Computed values

| Formula | Space group | System | Theory | Remark | Result | experiment |
|---|---|---|---|---|---|---|
| S4TeTl2 | #12 | - | r2SCAN+D3(BJ) | - | K_0 20 GPa | - |
| MgIr2Ga2 | P4/mbm | - | LDA | - | density of states within about 0.2 eV of the Fermi energy 0.243 states/eV per atom | - |
| SnTe2 | #166 | at a pressure of 2 GPa | vdW-DF2 | - | density of states within about 0.2 eV of the Fermi energy 0.780 states/eV per atom | - |
| S2Se2SnZr | #12 | - | r2SCAN+rVV10 | - | density of states within about 0.2 eV of the Fermi energy 0.133 states/eV per atom | - |
| L21 AlCo2Mn | - | - | HSE12 | doubtful | arithmetic mean of the Voigt and Reuss shear moduli 71.27 GPa; Young's modulus E in the Hill approximation 173.6 GPa; elastic stiffness coefficient c11 154.7 GPa; elastic stiffness coefficient c12 76.57 GPa; elastic stiffness coefficient c44 106.5 GPa; Voigt-Reuss-Hill Poisson ratio ν_VRH 0.218 | - |
| Cd2Hg3S2Te3 | #44 | at a pressure of 6 GPa | WC | - | density of states within about 0.2 eV of the Fermi energy 0.339 states/eV per atom | - |
| CdNaS2Tl | #13 | - | PBEsol | - | average volume per atom 30.6 Å³/atom | - |
| RhTiV | #13 | at a pressure of 10 GPa | PBEsol | - | average volume per atom 13.4 Å³/atom | - |
| C2N2S | #61 | (100)-plane biaxial strain: +1% | PET-OMat-S+D3(BJ) (machine-learned potential) | - | average volume per atom 17.3 Å³/atom | unstrained C2N2S (Pbca): volume = 18.88 Å³/atom (diffraction) |
| BiGdPd | #216 | - | PBEsol | - | magnetization M 2.33 Bohr magnetons per atom | - |
| Nb5Pt3 | #115 | - | r²SCAN | - | average volume per atom 16.9 Å³/atom | - |
| CGeSiSn | #24 | ε_[010] = -1%, uniaxial | r²SCAN | - | m_h* (harmonic average over directions) 0.218 m_0; strain energy per atom 0.878 meV atom⁻¹; uniaxial stress (+ tensile, − compressive) -1.496 GPa | - |